According to PBE0@PBE, neutral antisite iodine on the bismuth sublattice (I_Bi) in demicheleite-(I) (BiSI) (Pnma) (24-atom cell) has a theoretical widest band gap in the vicinity of the Fermi level of 2.460 eV and a theoretical energy of the lowest unoccupied state relative to the highest occupied state of 2.460 eV. In experiments on undoped BiSI (Pnma), the band gap is 1.59 eV. According to HSE03, a phosphorus dopant on a silicon site (P_Si) (site 3 of 3) in moissanite-6H (SiC) (1 in 24) has a theoretical widest band gap in the vicinity of the Fermi level of 2.424 eV and a theoretical energy of the lowest unoccupied state relative to the highest occupied state of 0.000 eV. When undoped SiC (6H, P63mc) is measured, the band gap is 3.03 eV (300 K). According to DFT (LDA), a sulfur dopant on an iodine site (S_I) in BiSeI (Pnma) (1 in 8) has a theoretical widest band gap in the vicinity of the Fermi level of 1.099 eV and a theoretical energy of the lowest unoccupied state relative to the highest occupied state of 0.000 eV. When undoped BiSeI (Pnma) is measured, the band gap is 1.29 eV (powder, diffuse reflectance). According to PBE+D3(BJ), CdCl2 (R-3m) has a theoretical widest band gap in the vicinity of the Fermi level of 3.426 eV and a theoretical energy of the lowest unoccupied state relative to the highest occupied state of 3.426 eV. In experiments on it, the band gap is 6.4 eV (single crystal, near-normal-incidence reflectance). At the DFT-HSE06 level, Na2CrO4 (Cmcm) (remark: doubtful) shows a theoretical widest band gap in the vicinity of the Fermi level of 4.277 eV and a theoretical energy of the lowest unoccupied state relative to the highest occupied state of 4.277 eV. According to mBJ, a gallium dopant on an aluminum site (Ga_Al) (3-fold site) in Al2NP (P3m1) (1 in 18) has a theoretical widest band gap in the vicinity of the Fermi level of 0.356 eV and a theoretical energy of the lowest unoccupied state relative to the highest occupied state of 0.192 eV. At the DFT-PBEsol level, a neutral missing lutetium atom (v_Lu) in LuNbO4 (P2/c) (24-atom cell) shows a theoretical widest band gap in the vicinity of the Fermi level of 2.779 eV and a theoretical energy of the lowest unoccupied state relative to the highest occupied state of 0.000 eV. At the DFT-r2SCAN level, a two-dimensional structure of WMoS2Te2 (under +2.4% of biaxial strain in its plane) shows a theoretical widest band gap in the vicinity of the Fermi level of 1.255 eV and a theoretical energy of the lowest unoccupied state relative to the highest occupied state of 1.255 eV. According to DFT-HSE06, fluorite-type SrCl2 (Fm-3m) has a theoretical widest band gap in the vicinity of the Fermi level of 6.609 eV and a theoretical energy of the lowest unoccupied state relative to the highest occupied state of 6.609 eV. In experiments on it, the band gap is 7.5 eV (Cl K and L2). At the PBE0@PBE level, In2SeS (P3m1) shows a theoretical widest band gap in the vicinity of the Fermi level of 1.853 eV and a theoretical energy of the lowest unoccupied state relative to the highest occupied state of 1.853 eV. According to HSE03, Ga2PAs (P3m1) has a theoretical widest band gap in the vicinity of the Fermi level of 1.552 eV and a theoretical energy of the lowest unoccupied state relative to the highest occupied state of 1.552 eV. In the lab, GaP0.5As0.5 (alloy, F-43m) shows a band gap of 2.05 eV. According to DFT-PBEsol, a gallium dopant on an aluminum site (Ga_Al) in zinc-blende AlP (1 in 16) has a theoretical widest band gap in the vicinity of the Fermi level of 1.490 eV and a theoretical energy of the lowest unoccupied state relative to the highest occupied state of 1.490 eV. In the lab, undoped AlP (F-43m) shows a band gap of 2.45 eV (300 K, indirect absorption edge). According to DFT-PBEsol, Mg6ZnS7 (R-3m) has a theoretical widest band gap in the vicinity of the Fermi level of 1.833 eV and a theoretical energy of the lowest unoccupied state relative to the highest occupied state of 1.833 eV. At the PBEsol0 level, GaAlO3 (R32) shows a theoretical widest band gap in the vicinity of the Fermi level of 6.660 eV and a theoretical energy of the lowest unoccupied state relative to the highest occupied state of 6.660 eV. In the lab, GaAlO3 (alloy, R-3c) shows a band gap of 6.45 eV (film, XPS energy-loss onset). At the DFT-PBE level, Cs2AgInBr3Cl3 (Fmm2) (remark: doubtful) shows a theoretical widest band gap in the vicinity of the Fermi level of 0.788 eV. According to DFT-PBEsol, a lead dopant on a gallium site (Pb_Ga) (site 2 of 3) in Ga3AlS6 (R3) (1 in 9) (remark: doubtful) has a theoretical widest band gap in the vicinity of the Fermi level of 0.333 eV. According to DFT-HSE06, a sulfur dopant on an iodine site (S_I) in a sheet of CdI2 (under +1% of biaxial strain in its plane, 4.17% S) has a theoretical widest band gap in the vicinity of the Fermi level of 2.340 eV, a theoretical energy of the lowest unoccupied state relative to the highest occupied state of 1.180 eV, a net μ_spin per cell of 1 μ_B and a largest on-site spin moment of 0.476 μ_B. According to DFT (LDA), InGa2N3 (P3m1) has a theoretical widest band gap in the vicinity of the Fermi level of 0.368 eV and a theoretical energy of the lowest unoccupied state relative to the highest occupied state of 0.368 eV. At the DFT (LDA) level, a neutral oxygen interstitial defect (O_i) in Sc2GaN3 (P-3m1) (24-atom cell) shows a theoretical widest band gap in the vicinity of the Fermi level of 1.105 eV and a theoretical energy of the lowest unoccupied state relative to the highest occupied state of 1.105 eV. At the DFT-r2SCAN level, a neutral missing nitrogen atom (v_N) (next to 1 Al and 3 Ga) in AlGa2N3 (Imm2) (30-atom cell) shows a theoretical widest band gap in the vicinity of the Fermi level of 2.061 eV and a theoretical energy of the lowest unoccupied state relative to the highest occupied state of 0.589 eV. In the lab, AlGa2N3 (alloy, P63mc) shows a band gap of 4.09 eV (film, photoluminescence peak). At the PBE+D3(BJ) level, ZnI2O6 (P3) shows a theoretical widest band gap in the vicinity of the Fermi level of 2.994 eV and a theoretical energy of the lowest unoccupied state relative to the highest occupied state of 2.994 eV. As measured, ZnI2O6 (P21) has an optical gap of 3.9 eV (at room temperature, by optical absorption). At the LAK level, CaHgGeSe3 (P-6) shows a theoretical widest band gap in the vicinity of the Fermi level of 0.820 eV and a theoretical energy of the lowest unoccupied state relative to the highest occupied state of 0.820 eV. At the WC level, a neutral As vacancy (next to 3 Al and 1 Ga) in GaAl2As3 (P3m1) (under +1% of biaxial strain in the (0001) plane ({111} on the underlying cubic axes), 54-atom cell) (remark: doubtful) shows a theoretical widest band gap in the vicinity of the Fermi level of 0.649 eV. According to LAK, a neutral copper interstitial defect (Cu_i) in InAl5N6 (Cm) (36-atom cell) has a theoretical widest band gap in the vicinity of the Fermi level of 2.572 eV and a theoretical energy of the lowest unoccupied state relative to the highest occupied state of 0.000 eV.